Compound & Symmetry & System & Functional & Atomic volume [Å^3/atom] & lab value \\
\hline
Mg3Sc2Os & P4/mmm & - & MACE-MPA-0 (machine-learned potential) & 21.5 & - \\
Hf2RhAg3 & P4mm & - & PBEsol & 17.4 & - \\
BiInSb2Te6 & Imm2 & - & PET-OMAD-S (machine-learned potential) & 31.0 & - \\
CsO3 & P21 & - & r2SCAN+rVV10 & 18.8 & - \\
half-Heusler MgPtSb & F-43m & +0.5% biaxial strain in the (110) plane & LAK & 21.4 & - \\
Zr2TaB6 & P6/mmm & - & PBEsol & 9.7 & - \\
Mg2AlGeP & P21/m & - & r2SCAN & 19.9 & - \\
Ca2Zn2SiGe & P-6m2 & - & SG4 & 20.7 & - \\
HfAlC2 & P4/mmm & -1.2% uniaxial strain parallel to [001] & vdW-DF-cx & 11.3 & - \\
Ag4SiGeS6 & Cm & - & MACE-MPA-0 (machine-learned potential) & 22.3 & - \\
NbW3 & P4/mmm & - & LDA & 15.7 & - \\
SnGe4 & Imma & +2.4% biaxial strain in the (100) plane & HSE06 & 26.2 & - \\
ordered TiW0.5Mo0.5SSe3 & Pmm2 & +2% isotropic strain within the (010) plane & r2SCAN+D3(BJ) & 21.1 & - \\
ordered BaCaSi0.5Ge0.5O4 & Pm & - & GAM & 16.4 & - \\
Zr4CN3 & Pmmm & - & PBEsol & 12.0 & - \\
HfW & P4/nmm & - & rSCAN & 18.5 & - \\
Cu2GaAlOSe3 & P1 & - & PBEsol & 18.2 & - \\
ordered CsAuZnTe0.5Se1.5 & Cm & - & BEEF-vdW & 33.0 & - \\
Ba2PdCu & R3m & - & PBEsol & 34.9 & - \\
BaNbP2O8 & C2/m & - & MACE-MPA-0 (machine-learned potential) & 15.4 & - \\
Cu3RhAl4 & Im-3m & - & r2SCAN-L & 13.1 & - \\
ordered Mg0.75Hg0.25O & Pmm2 & - & r2SCAN & 12.6 & - \\
KLiPdO2 & C2/m & - & MACE-MPA-0 (machine-learned potential) & 17.0 & - \\
Nb6CN5 & P-3m1 & - & PBEsol & 10.6 & - \\
MoC & Cmcm & - & vdW-DF2 & 12.5 & - \\
moganite (SiO2) & - & - & PBEsol & 13.0 & volume 12.67 Å³/atom (298 K, diffraction) \\
BaBi2S4 & Cmcm & - & HSE06 & 27.4 & - \\
ordered PbSe0.8Te0.2 & C2/m & +0.75% uniaxial strain parallel to [001] & r2SCAN & 30.6 & - \\
YAlSe3 & R3m & - & HSE06+D3 & 24.8 & - \\
NbMo2 & Fd-3m & - & mBEEF & 16.8 & - \\
ZrAu2In & Pmmm & - & HSE06 & 19.8 & ZrAu2In (Fm-3m): volume 19.05 Å³/atom (diffraction) \\
ordered AlAs0.5Sb0.5 & Pmn21 & - & PBEsol & 25.9 & - \\